DFT results

Crystal; Space group; Functional; Result; measured
Sr3Cu2Sc2O5S2; I4/mmm; r2SCAN+D4; "lattice parameter a 4.058 Å; c 25.799 Å"; a = 4.07, c = 26.02 Å (powder X-ray diffraction)
SrCd2Sb2; P-3m1; PBE0; V/N 31 Å³/atom; volume 30.04 Å³/atom (diffraction)
1:2 ordered perovskite Ba₃MgTa₂O₉; -; HSE06+D3; theoretical E_g (direct) 5.11 eV; -
Ca2Ge; Pnma; BEEF-vdW; formation energy per atom -0.6 eV atom⁻¹; -
tetragonal Mn2Sb; P4/nmm; r2SCAN meta-GGA; "lattice parameter a 4.180 Å; c 6.504 Å"; a = 4.078, c = 6.557 Å (tetragonal Cu2Sb-type)
K3Mo10O30; C2/m; r2SCAN meta-GGA; "lattice parameter a 18.465 Å; length of lattice vector b 7.533 Å; c 10.001 Å; interaxial angle β 118.60 degrees"; -
CuSiO₃·H₂O dioptase; -; r2SCANh; "C33 181 GPa; C44 45.9 GPa; C66 44.0 GPa"; -
CuAl₂O₄ spinel; -; HSE06+D3; theoretical E_g (direct) 2.86 eV; -
AlN; F4̄3m; revPBE; lattice parameter a 4.424 Å; a = 4.37 Å (zincblende)
KV₂O₄(IO₃)₃; Ima2; HSEsol; "lattice parameter a 13.656 Å; length of lattice vector b 10.139 Å; c 7.970 Å"; a = 14.136, b = 10.201, c = 8.064 Å (293 K, diffraction, on the paper's own axes)
ZnMn2O4; I41/amd; r2SCANh; theoretical E_g (direct) 2.46 eV; band gap 1.7 eV (spinel, p-type)
AgSbO₃; Fd3̄m; HSE06 hybrid DFT; V/N 14 Å³/atom; volume 13.44 Å³/atom (298 K, diffraction)